We ran rev-vdW-DF2 on CuAgN2C2O2 (P-1) (P-1 order with 100% unlike pairs) and found that its volume is 14.2 Å³ per atom.
We ran r²SCAN on CaVSe3 (Pnma) and found that its density is 4.943 g/cm³, its mean distance to the nearest neighbour is 2.606 Å, its lattice constant a is 7.034 Å, its lattice constant b is 9.598 Å, its lattice constant c is 6.528 Å and its mean distance from the Se site to its 2 nearest neighbours is 2.542 Å.
We ran HSE on HfCo7 (P-6m2) (remark: doubtful: it relaxed to a cell whose proportions differ from the given one's by over 8%; without LO-TO splitting) and found that its top optical phonon is 586 cm⁻¹.
We ran TASK on Ca3NiMnO6 (R-3c) (remark: not the ground state) and found that its largest spin moment on one atom is 2.979 μB. Experiment gives it an ordered moment of 2.2 μB (for Mn, neutron powder diffraction).
When VSn4S6Se4 (P3m1) is calculated with BEEF-vdW, the net moment is 0.07 μB per atom.
When Cu3NbTe4 (I-42m) is calculated with GGA-PBEsol, the bulk modulus is 61 GPa.
When Ti5Mg4 (I4/mmm) is calculated with GGA-PBEsol, the net moment is 0.07 μB per atom.
When β-lithium nitride (P63/mmc) is calculated with DFT-LDA, the volume is 8.2 Å³ per atom. In the lab, Li3N (P6/mmm) shows a volume of 11.36 Å³/atom (diffraction).
We ran r²SCAN on MoIrCo5Al (Amm2) (-1% biaxial strain in the (100) plane) and found that its volume is 11.5 Å³ per atom.
When CdPb3Zn2O6 (Cmm2) is calculated with r2SCAN+rVV10 (remark: doubtful), the hole mass (harmonic mean over directions) is 0.774 m_e.
We ran PET-MAD-S 1.6 (machine-learned potential) on CaTcF6 (R-3) (-3% biaxial strain in the (0001) plane) (remark: doubtful: the cell's symmetry or starting geometry may have kept it from a lower structure) and found that its energy relative to the unstrained cell is 3.598 meV/atom and its mean in-plane stress, positive in tension is -1.045 GPa.
We ran GGA-PBEsol on NaMoGa2F6 (Fm-3m) and found that its mean electron mass is 0.50 electron masses.